Simulation summary

Formula, Space group, observed, Functional, Result
Al2Ge2Te5, "P-3m1, no. 164", -, "r²SCAN+rVV10, averaged at 300 K", mean hole effective mass mh* 0.69 m₀
Hf2CoIrBi2, I-42d, -, "r²SCAN+rVV10, averaged at 300 K", mean hole effective mass mh* 0.50 m₀
CuFe2GaTe4, "I-42m, no. 121", -, "r²SCAN+rVV10, averaged at 300 K", mean hole effective mass mh* 1.08 m₀
Sb2(AsO4)(PO4), "P-1, no. 2", -, "r²SCAN, averaged at 300 K", mean hole effective mass mh* 1.15 m₀
NaFeO2, "Fd-3m, no. 227", -, "r²SCAN+U, averaged at 300 K", mean hole effective mass mh* 2.68 m₀
NbSeBr, "R3m, no. 160", -, "r²SCAN+D4, averaged at 300 K", mean hole effective mass mh* 6.50 m₀
Li2SnGeS4, "I-42m, no. 121", -, "r²SCAN+rVV10, averaged at 300 K", mean hole effective mass mh* 0.74 m₀
Rb2TlAgBr6, "P21/c, no. 14", -, "r²SCAN+rVV10, averaged at 300 K", mean hole effective mass mh* 0.86 m₀
SrCu2SiSe4, "I222, no. 23", -, "r²SCAN, averaged at 300 K", mean hole effective mass mh* 0.439 m₀
BiSI, Pmmn, -, "r²SCAN, averaged at 300 K", mean hole effective mass mh* 0.54 m₀
GaGeP, "Pmn21, no. 31", -, "r²SCAN, averaged at 300 K", mean hole effective mass mh* 0.23 m₀
ordered Mg0.75Zn0.25O, "Cmmm, no. 65", -, "a calculation of effective masses (r²SCAN on HSE06's structure, without spin-orbit coupling)", mean hole effective mass mh* 3.40 m₀; electron effective mass for density of states calculations 0.33 m₀; lightest principal electron mass 0.33 m₀; maximum directional electron effective mass 0.34 m₀; vertical energy gap from the conduction band edge to the next band up 3.68 eV; hole density-of-states effective mass 18.24 m₀
ZrIBr, C2/m, -, "r²SCAN+rVV10, averaged at 300 K", mean hole effective mass mh* 1.01 m₀
CaYAlO4, "I4mm, no. 107", -, "r²SCAN, averaged at 300 K", mean hole effective mass mh* 1.21 m₀
Sr2CaMgSn2, "P42/nmc, no. 137", -, "r²SCAN+rVV10, averaged at 300 K", mean hole effective mass mh* 0.41 m₀
2H epsilon-GaSe, -, "hole mass 1.1 m_e (epsilon (AB stacking), in the basal plane, 85 K, ARPES)", "r²SCAN+rVV10, averaged at 300 K", mean hole effective mass mh* 0.38 m₀
CaWN2, "P63/mmc, no. 194", -, "r²SCAN, averaged at 300 K", mean hole effective mass mh* 0.23 m₀
β-Li2TiO3, "C2/c, no. 15", -, "r²SCAN+rVV10, averaged at 300 K", mean hole effective mass mh* 1.90 m₀
NbO2I, "Ama2, no. 40", -, "r²SCAN, averaged at 300 K", mean hole effective mass mh* 0.94 m₀
AcGaO3, "Cmcm, no. 63", -, "a calculation of effective masses (r²SCAN on HSE06's structure, without spin-orbit coupling)", mean hole effective mass mh* 2.09 m₀; electron effective mass for density of states calculations 0.47 m₀; lightest principal electron mass 0.37 m₀; maximum directional electron effective mass 0.65 m₀; vertical energy gap from the conduction band edge to the next band up 2.24 eV; hole density-of-states effective mass 11.20 m₀
RhTeCl, "C2/m, no. 12", -, "r²SCAN+rVV10, averaged at 300 K", mean hole effective mass mh* 1.45 m₀
CsTlBi2S4, "P2/m, no. 10", -, "r²SCAN, averaged at 300 K", mean hole effective mass mh* 0.58 m₀
Al2CO, "Pmc21, no. 26", -, "r²SCAN, averaged at 300 K", mean hole effective mass mh* 0.80 m₀
Ca2GeAsCl5, "P3m1, no. 156", -, "r²SCAN+rVV10, averaged at 300 K", mean hole effective mass mh* 0.62 m₀